First-principles data

| Compound | Symmetry | System | Functional | Volume [Å³/atom] | measured |
|---|---|---|---|---|---|
| ordered Mg₀.₄Zn₀.₆O | R-3m, rhombohedral | at 9 GPa | DFT-PBE | 9.5 | - |
| ordered Mg₀.₅Zn₀.₅O | R-3m, rhombohedral | -0.5% biaxial strain in the (0001) plane | DFT (LDA) | 9.2 | - |
| NbMo₃S₈ | Pmm2, orthorhombic | - | r2SCAN+D3(BJ) | 18.2 | - |
| Si₃P₄ | P31c, trigonal | - | PET-OMat-S (machine-learned potential) | 20.6 | - |
| ordered LaI₁.₅Br₁.₅ | P-6, hexagonal | - | DFT-PBEsol | 33.7 | - |
| Ge₅Si₂C₃ | R3m, rhombohedral | - | DFT-PBE | 15.5 | - |
| SnSiO4 | Cmmm | +0.8% uniaxial strain along [100] | DFT-PBEsol | 10.0 | - |
| Zn3HgSe4 | Pm | -0.5% biaxial strain in the (010) plane | Stillinger-Weber (force field) | 23.9 | - |
| SnGe2SiO8 | C2/m | -1% biaxial strain in the (001) plane | DFT-r2SCAN | 9.5 | - |
| VWN₂ | Pmm2, orthorhombic | - | PET-OMat-S (machine-learned potential) | 9.5 | - |
| YAl2Ge2 | P-3m1 | - | DFT (LDA) | 19.7 | volume = 20.52 Å³/atom (diffraction) |
| skutterudite NiSb₃ | - | - | PET-OMat-S (machine-learned potential) | 24.6 | - |
| KBSi₂O₆ | P2₁2₁2₁, orthorhombic | at 3 GPa | DFT-PBEsol | 11.7 | KBSi2O6 (P212121) at ambient pressure: volume = 12.23 Å³/atom (diffraction) |
| InGaPSb | P3m1, trigonal | - | DFT (LDA) | 26.5 | - |
| ZrW₃TiC₅ | R3m, rhombohedral | at 12 GPa | SevenNet-l3i5 (machine-learned potential) | 10.5 | - |
| Sb | Cmce, orthorhombic | at 2 GPa | vdW-DF-C09 | 28.9 | Sb (R-3m) at ambient pressure: volume = 29.96 Å³/atom (4 K, diffraction) |
| Li4Zn2PbSn | R-3m | - | DFT-PBE | 17.8 | - |
| ordered Al₀.₂Sc₀.₈N | I4/m, tetragonal | - | DFT-PBEsol | 10.7 | - |
| RhSi | P2₁/c, monoclinic | -2.25% biaxial strain in the (001) plane | DFT-PBE | 13.2 | unstrained RhSi (P21/c): volume = 13.04 Å³/atom (diffraction) |
| TiSnO4 | Pmma | - | rigid-ion Morse (force field) | 26.0 | - |
| InSc₃O₆ | Cm, monoclinic | +2.4% biaxial strain in the (010) plane | DFT-PBEsol | 12.7 | - |
| AuCuSn₈ | C222, orthorhombic | -1.6% uniaxial strain along [010] | SevenNet-0 (machine-learned potential) | 25.3 | - |
| ZnS | P6₃/mmc, hexagonal | - | DFT (LDA) | 15.7 | ZnS (10-layer polytype, P63mc): volume = 19.76 Å³/atom (diffraction) |
| Mo₁₂Pt₂AgAl | P2/m, monoclinic | -3% biaxial strain in the (010) plane | DFT-PBE | 15.1 | - |